Calculated properties

Cd2SeTe [P3m1], (11-20) surface, 6.8 Å film
functional: PBE0@PBE
calculated direct band gap: 3.046 eV

PbSi2C3 [Imm2], Ga substituting for Si, 1 in 10
functional: DFT (PBE)
unit-cell parameter a: 3.261 Å
unit-cell edge length b: 9.972 Å
lattice parameter c: 4.755 Å
avg. dopant–NN distance (4 neighbors): 2.045 Å
volumetric strain based on volume per atom: 1.398 %

Bi₂Te₃ [R-3m]
functional: r²SCAN+rVV10
atomic volume: 35.0 Å³/atom
expt.: volume 33.87 Å³/atom (diffraction)

In2GaAlO6 [P-6m2], neutral In vacancy, 30-atom cell
functional: hybrid DFT (HSE06)
calculated width of the largest electronic gap close to E_F: 2.378 eV
calculated highest occupied to lowest unoccupied eigenvalue gap: 0.000 eV
net spin magnetic moment per cell: 3 Bohr magnetons
maximum site-projected spin moment: 0.384 Bohr magnetons

ZrTiSi4 [F222], (110) surface, 6.4 Å film
functional: DFT (r2SCAN)
work function: 3.98 eV

Hf₂Zr₂C₃N [R3m], C_N⁰ defect, 32-atom cell, from the pure elements
functional: MACE-MPA-0 (machine-learned potential)
energy of formation: 1.77 eV

ZrSiTe [P4/nmm], Teᵢ⁰ defect, 24-atom cell, from the pure elements
functional: SCAN
remark: doubtful: it includes the strain energy of another functional's geometry
energy of formation: 4.88 eV

Zn₃SiGe₂N₆ [C2/m], V_Zn⁰ defect (site 1 of 2), 36-atom cell
functional: DFT (r2SCAN)
average outward relaxation of the first-neighbor shell around the defect: 0.070 Å
largest displacement of a host atom: 0.167 Å

HfTiN [Pmn2₁]
functional: DFT (PBE)
unit-cell parameter a: 3.152 Å
unit-cell edge length b: 5.204 Å
lattice parameter c: 5.124 Å

Nb₃Mo₄ [C2/m], (001) surface, 14.2 Å film
functional: PBE+rVV10L
work function: 3.74 eV

CaZrNb₂O₈ [C2], V_O⁰ defect (site 3 of 4), 24-atom cell, from the pure elements
functional: DFT (PBE)
energy of formation: 5.64 eV

TiMoS₂Se₂ [P3m1], Se_Mo⁰ defect, 24-atom cell
functional: GFN1-xTB (tight binding)
remark: doubtful: it relaxed to a cell whose proportions differ from the given one's by over 8%
DOS within ~0.4 eV of E_F: 0.648 states/eV per atom

rock-salt ZnO [Fm-3m], (110) surface, 6.0 Å film
functional: DFT (PBE)
remark: doubtful: it includes the strain energy of another functional's geometry
surface energy: 1.32 J/m^2

Co₂NiAl [I4/mmm], (100) surface, 5.3 Å film
functional: PET-OMat-S (machine-learned potential)
surface energy: 2.27 J/m^2

beta-Co, (001) surface, 3.5 Å film
functional: DFT (PBEsol)
DOS within ~0.2 eV of E_F: 1.252 states/eV per atom
spin polarisation of the electronic states near the Fermi level: -74.38 %
maximum site-projected spin moment: 1.750 Bohr magnetons

HfZr, (11-20) slab, about 8 Å thick
functional: DFT (PBEsol)
calculated VBM–CBM gap: 0.00 eV

B11 TiCu, (101) surface, 11.1 Å film
functional: DFT (r2SCAN)
work function: 4.39 eV

Fe₂AsI [P4mm], two-dimensional (2D) nanosheet, 1 layer
functional: rev-vdW-DF2
⟨d_NN⟩: 2.496 Å
height difference Δz between the highest and lowest atoms: 3.689 Å
unit-cell parameter a: 3.560 Å

zinc-blende ScN
functional: DFT (PBE)
static dielectric constant: 13.4
expt.: ScN (Fm-3m): static permittivity 29.5 (film, spectroscopic ellipsometry)

CoPtNi [P2/m], (001) surface, 19.2 Å film
functional: vdW-DF-cx
DOS within ~0.2 eV of E_F: 1.255 states/eV per atom
spin polarisation of the electronic states near the Fermi level: -65.34 %
maximum site-projected spin moment: 1.864 Bohr magnetons

antifluorite Rb2S [Fm-3m], neutral S vacancy, 24-atom cell
functional: DFT (PBE)
average outward relaxation of the first-neighbor shell around the defect: 0.123 Å
largest displacement of a host atom: 0.123 Å

NbSeTe [P-6m2]
functional: PBE+D3(BJ)
unit-cell parameter a: 3.496 Å
lattice parameter c: 13.14 Å

In2PSb [Cm]
functional: DFT (PBE)
B_0: 46 GPa

SrSnS₃ [Pnma], (010) surface, 3.9 Å film
functional: DFT (PBEsol)
VBM depth below vacuum: 6.52 eV

RhGe [Pnma], (001) surface, 13.0 Å film
functional: vdW-DF-cx
DOS within ~0.2 eV of E_F: 0.446 states/eV per atom

InGaZnO4 [R3m], neutral O interstitial, 28-atom cell
functional: HSE06@PBE
calculated width of the largest electronic gap close to E_F: 2.380 eV
calculated highest occupied to lowest unoccupied eigenvalue gap: 2.380 eV
expt.: undoped InGaZnO4 (R-3m): band gap 3.27 eV (powder, optical gap)

zinc-blende CdTe, (110) surface, 11.5 Å film
functional: DFT (PBEsol)
calculated direct band gap: 1.291 eV
expt.: bulk CdTe (F-43m): band gap 1.5 eV (bulk)

Ru [Fm-3m], (111) surface, 8.7 Å film
functional: DFT (r2SCAN)
DOS within ~0.2 eV of E_F: 1.552 states/eV per atom

ScAlO3 [R3c], Si substituting for Al, 1 in 8
functional: DFT (PBE)
unit-cell parameter a: 5.110 Å
lattice parameter c: 13.24 Å
avg. dopant–NN distance (6 neighbors): 1.833 Å
volumetric strain based on volume per atom: -0.713 %

Zr₃Al, (0001) slab, about 10 Å thick
functional: optB88-vdW
DOS within ~0.2 eV of E_F: 1.496 states/eV per atom

BiInSe₃ [R3m], two-dimensional (2D) nanosheet, 1 layer
functional: DFT (LDA)
remark: doubtful
VBM depth below vacuum: 5.93 eV

Sn₃Si₃CGe₅ [P3m1], P_Ge defect (site 3 of 5), 1 in 15
functional: DFT (PBE)
remark: doubtful: it includes the strain energy of another functional's geometry
substitutional energy: 0.56 eV